First-principles data

According to vdW-DF-cx, SnSe (Pnma, #62) has a calculated band gap of 0.00 eV. Measurements on SnSe (Pnma) find a band gap of 0.9 eV (orthorhombic GeS type).
At the r²SCAN+rVV10 level, Sr₂GeN₂ (Cmce, #64) shows a calculated band gap of 0.00 eV.